With DFT (PBE), we obtain for monoclinic LuYLa2O6 [No. 6] (remark: doubtful) a c-axis length of 6.652 Å and an average Lu-site bond length (5 nearest neighbors) of 2.253 Å.
Calculations on tetragonal SnPbCu2Te4 [No. 82] ((100) biaxial strain, ε = +2.4%) with DFT (PBEsol) yield a c-axis length of 12.84 Å, a mass density of 6.241 g cm⁻³, an average nearest-neighbor distance ⟨dNN⟩ of 2.661 Å, a minimum first-shell distance around Sn of 2.870 Å, a maximum first-shell bond length around tin of 2.889 Å and a lattice strain perpendicular to the (100) planes of -4.056 %.
Calculations on wurtzite BN ((10-10) biaxial strain, ε = -0.8%) with DFT (PBEsol) yield a c-axis length of 4.172 Å, a mass density of 3.551 g cm⁻³, an average nearest-neighbor distance ⟨dNN⟩ of 1.552 Å, a minimum first-shell distance around B of 1.552 Å, a maximum first-shell bond length around boron of 1.562 Å and a lattice strain perpendicular to the (10-10) planes of 0.173 %. When unstrained BN (w-BN, P63mc) is measured, a = 2.55, c = 4.213 Å (298 K, X-ray structural analysis). When unstrained BN (wurtzite, P63mc) is measured, the density is 3.48 g/cm³ (300 K).
Calculations on tetragonal SnRuSr2O6 [No. 87] (uniaxially strained by +0.75% along [110]) with DFT (PBE) (remark: not the ground state) yield a c-axis length of 8.178 Å, a mass density of 6.154 g cm⁻³, an average nearest-neighbor distance ⟨dNN⟩ of 2.133 Å, a minimum first-shell distance around Ru of 1.980 Å, a maximum first-shell bond length around ruthenium of 2.050 Å and an average transverse strain of -0.191 %.
With DFT (PBE), we obtain for tetragonal RuTiSr2O6 [No. 87] ((100) biaxial strain, ε = -1.2%) a c-axis length of 7.826 Å, a mass density of 5.755 g cm⁻³, an average nearest-neighbor distance ⟨dNN⟩ of 2.099 Å, a minimum first-shell distance around O of 1.943 Å, a maximum first-shell bond length around oxygen of 1.985 Å and a lattice strain perpendicular to the (100) planes of 0.978 %.
With DFT-LDA, we obtain for rhombohedral HfCaO2F2 [No. 160] (uniaxially strained by -2.4% along [11-20]) a c-axis length of 18.19 Å, a mass density of 6.928 g cm⁻³, an average nearest-neighbor distance ⟨dNN⟩ of 2.115 Å, a minimum first-shell distance around O of 1.953 Å, a maximum first-shell bond length around oxygen of 2.652 Å and an average transverse strain of 0.855 %.
Calculations on NiO [R-3m] (-1.5% uniaxial strain along [11-20]) with DFT (PBEsol) yield a c-axis length of 7.140 Å, a mass density of 7.121 g cm⁻³, an average nearest-neighbor distance ⟨dNN⟩ of 2.054 Å, a minimum first-shell distance around Ni of 2.054 Å, a maximum first-shell bond length around nickel of 2.064 Å and an average transverse strain of 0.566 %. When unstrained NiO (bunsenite, rhombohedral, R-3m) is measured, a = 2.955, c = 7.227 Å (hexagonal axes). When unstrained NiO (trigonal, R-3m) is measured, the density is 6.79 g/cm³ (296 K, X-ray density).
With DFT (PBEsol), we obtain for tetragonal TiZrPb2O6 [No. 99] ((100) biaxial strain, ε = -1%) a c-axis length of 4.221 Å, a mass density of 8.073 g cm⁻³, an average nearest-neighbor distance ⟨dNN⟩ of 2.038 Å, a minimum first-shell distance around Zr of 1.984 Å, a maximum first-shell bond length around zirconium of 2.237 Å and a lattice strain perpendicular to the (100) planes of 0.694 %.
With DFT-LDA, we obtain for tetragonal ordered InP0.2As0.8 [No. 82] (uniaxially strained by -2% along [100]) a c-axis length of 6.038 Å, a mass density of 5.636 g cm⁻³, an average nearest-neighbor distance ⟨dNN⟩ of 2.563 Å, a minimum first-shell distance around P of 2.525 Å, a maximum first-shell bond length around phosphorus of 2.529 Å and an average transverse strain of 0.711 %.
Calculations on NaSnP [P63mc] (+2% biaxial strain in the (10-10) plane) with DFT (PBE) yield a c-axis length of 11.98 Å, a mass density of 3.533 g cm⁻³, an average nearest-neighbor distance ⟨dNN⟩ of 2.745 Å, a minimum first-shell distance around Na of 2.980 Å, a maximum first-shell bond length around sodium of 2.998 Å and a lattice strain perpendicular to the (10-10) planes of -0.786 %. As measured, unstrained NaSnP (P63mc) has a = 3.882, c = 11.68 Å (298 K, powder XRD).
Calculations on tetragonal Ti3SrBa2O9 [No. 99] ((100) biaxial strain, ε = +1.5%) with DFT (PBE) yield a c-axis length of 12.63 Å, a mass density of 5.383 g cm⁻³, an average nearest-neighbor distance ⟨dNN⟩ of 2.082 Å, a minimum first-shell distance around Sr of 2.672 Å, a maximum first-shell bond length around strontium of 3.007 Å and a lattice strain perpendicular to the (100) planes of -1.023 %.
Calculations on tetragonal AlScLa2O6 [No. 87] ((100) biaxial strain, ε = +0.5%) with DFT (PBEsol) yield a c-axis length of 7.891 Å, a mass density of 6.207 g cm⁻³, an average nearest-neighbor distance ⟨dNN⟩ of 2.035 Å, a minimum first-shell distance around Sc of 2.051 Å, a maximum first-shell bond length around scandium of 2.074 Å and a lattice strain perpendicular to the (100) planes of -0.380 %.
Calculations on hexagonal AlTi3C2 [No. 194] (uniaxially strained by +2% along [11-20]) with DFT (PBE) yield a c-axis length of 18.59 Å, a mass density of 4.165 g cm⁻³, an average nearest-neighbor distance ⟨dNN⟩ of 2.231 Å, a minimum first-shell distance around C of 2.072 Å, a maximum first-shell bond length around carbon of 2.218 Å and an average transverse strain of -0.361 %. As measured, unstrained AlTi3C2 (312 MAX phase, P63/mmc) has a density of 4.2 g/cm³. As measured, unstrained AlTi3C2 (MAX phase, P63/mmc) has a = 3.07, c = 18.57 Å.
Calculations on matlockite-type SrFCl [No. 129] (uniaxially strained by -1.5% along [100]) with DFT (PBEsol) yield a c-axis length of 6.967 Å, a mass density of 4.100 g cm⁻³, an average nearest-neighbor distance ⟨dNN⟩ of 2.664 Å, a minimum first-shell distance around Cl of 3.070 Å, a maximum first-shell bond length around chlorine of 3.496 Å and an average transverse strain of 0.446 %. As measured, unstrained SrFCl (P4/nmm) has a = 4.126, c = 6.958 Å.
With r2SCAN meta-GGA, we obtain for trigonal PtPdAsI [No. 156] (remark: doubtful) a c-axis length of 6.697 Å.
Calculations on tetragonal TiZrHf2O8 [No. 111] (uniaxially strained by -0.8% along [100]) with DFT (PBE) yield a c-axis length of 5.103 Å, a mass density of 7.917 g cm⁻³, an average nearest-neighbor distance ⟨dNN⟩ of 1.998 Å, a minimum first-shell distance around Zr of 2.124 Å, a maximum first-shell bond length around zirconium of 2.322 Å and an average transverse strain of 0.233 %.
Calculations on tetragonal Zr2GeSiO8 [No. 82] ((100) biaxial strain, ε = +1%) with DFT (PBE) yield a c-axis length of 10.77 Å, a mass density of 5.395 g cm⁻³, an average nearest-neighbor distance ⟨dNN⟩ of 1.803 Å, a minimum first-shell distance around Zr of 2.120 Å, a maximum first-shell bond length around zirconium of 2.381 Å and a lattice strain perpendicular to the (100) planes of -0.816 %.
With r2SCAN meta-GGA, we obtain for tetragonal Hf2Ge [No. 140] ((100) biaxial strain, ε = +3%) a c-axis length of 5.427 Å, a mass density of 11.95 g cm⁻³, an average nearest-neighbor distance ⟨dNN⟩ of 2.794 Å, a minimum first-shell distance around Ge of 2.713 Å, a maximum first-shell bond length around germanium of 2.869 Å and a lattice strain perpendicular to the (100) planes of -1.735 %. Experimentally, unstrained Hf2Ge (I4/mcm) has a = 6.596, c = 5.291 Å (polycrystal, X-ray powder diffraction).
Calculations on Ga3N2As [I-4m2] (-1.5% biaxial strain in the (100) plane) with DFT (PBE) yield a c-axis length of 14.53 Å, a mass density of 5.819 g cm⁻³, an average nearest-neighbor distance ⟨dNN⟩ of 2.079 Å, a minimum first-shell distance around Ga of 2.003 Å, a maximum first-shell bond length around gallium of 2.049 Å and a lattice strain perpendicular to the (100) planes of 1.178 %.
Calculations on Ti3MoS8 [P-6m2] (+0.8% uniaxial strain along [11-20]) with PBE+D3(BJ) yield a c-axis length of 23.46 Å, a mass density of 3.798 g cm⁻³, an average nearest-neighbor distance ⟨dNN⟩ of 2.414 Å, a minimum first-shell distance around S of 2.410 Å, a maximum first-shell bond length around sulfur of 2.427 Å and an average transverse strain of -0.188 %.
Calculations on ThCr2Si2-type PrCo2Si2 [I4/mmm] (+1.6% biaxial strain in the (001) plane) with DFT (PBE) (remark: doubtful: the cells may be in different spin or electronic states, so their differences needn't come from the stated change) yield a c-axis length of 9.769 Å, a mass density of 6.652 g cm⁻³ and a lattice strain perpendicular to the (001) planes of -2.647 %.
Calculations on trigonal Te with DFT (PBE) yield a c-axis length of 5.959 Å and a mass density of 6.156 g cm⁻³. When it is measured, a = 4.45, c = 5.92 Å (hexagonal) and the density is 6.24 g/cm³ (hexagonal (trigonal symmetry), 298 K).
Calculations on orthorhombic AuPAsI [No. 25] with DFT (PBEsol) (remark: doubtful) yield a c-axis length of 6.110 Å.
With DFT (PBE), we obtain for Cd3Al [I4/mmm] (at 8 GPa) a c-axis length of 8.500 Å, a mass density of 7.947 g cm⁻³, an average nearest-neighbor distance ⟨dNN⟩ of 2.992 Å and an average Cd-site bond length (12 nearest neighbors) of 2.997 Å.
With DFT (PBEsol), we obtain for Ga2AlPAs2 [I-4m2] (-3.6% biaxial strain in the (100) plane) a c-axis length of 16.16 Å, a mass density of 4.616 g cm⁻³, an average nearest-neighbor distance ⟨dNN⟩ of 2.364 Å, a minimum first-shell distance around As of 2.390 Å, a maximum first-shell bond length around arsenic of 2.422 Å and a lattice strain perpendicular to the (100) planes of 2.452 %.
Calculations on LaAgSb2 [P4/nmm] (+1.2% biaxial strain in the (100) plane) with r2SCAN meta-GGA yield a c-axis length of 11.19 Å, a mass density of 7.474 g cm⁻³, an average nearest-neighbor distance ⟨dNN⟩ of 3.045 Å, a minimum first-shell distance around Sb of 2.880 Å, a maximum first-shell bond length around antimony of 3.464 Å and a lattice strain perpendicular to the (100) planes of -0.891 %. Experiment gives unstrained LaAgSb2 (tetragonal ZrCuSi2-type, P4/nmm) a = 4.391, c = 10.848 Å (powder XRD).
Calculations on rhombohedral MoSiC2 [No. 160] ((10-10) biaxial strain, ε = -2.4%) with DFT (PBE) yield a c-axis length of 16.37 Å, a mass density of 5.393 g cm⁻³, an average nearest-neighbor distance ⟨dNN⟩ of 1.912 Å, a minimum first-shell distance around C of 1.865 Å, a maximum first-shell bond length around carbon of 2.016 Å and a lattice strain perpendicular to the (10-10) planes of 1.988 %.
Calculations on tetragonal NiCoFe2 [No. 123] ((100) biaxial strain, ε = -0.5%) with DFT (PBEsol) yield a c-axis length of 5.280 Å, a mass density of 8.683 g cm⁻³, an average nearest-neighbor distance ⟨dNN⟩ of 2.427 Å, a minimum first-shell distance around Co of 2.426 Å, a maximum first-shell bond length around cobalt of 2.904 Å and a lattice strain perpendicular to the (100) planes of 0.992 %.
With DFT (PBEsol), we obtain for rhombohedral Bi2Au4Na [No. 166] (remark: doubtful) a c-axis length of 24.32 Å.
With DFT (PBE), we obtain for PbSiC2 [P3m1] (-1% biaxial strain in the (10-10) plane) a c-axis length of 5.653 Å, a mass density of 7.620 g cm⁻³, an average nearest-neighbor distance ⟨dNN⟩ of 1.975 Å, a minimum first-shell distance around Pb of 2.185 Å, a maximum first-shell bond length around lead of 2.302 Å and a lattice strain perpendicular to the (10-10) planes of 0.461 %.
With PBE+D3(BJ), we obtain for rhombohedral PbSiP2 [No. 160] ((0001) biaxial strain, ε = -0.8%) (remark: doubtful) a c-axis length of 25.32 Å.
Calculations on hexagonal K2S [No. 194] with DFT (PBEsol) (remark: doubtful) yield a c-axis length of 7.003 Å.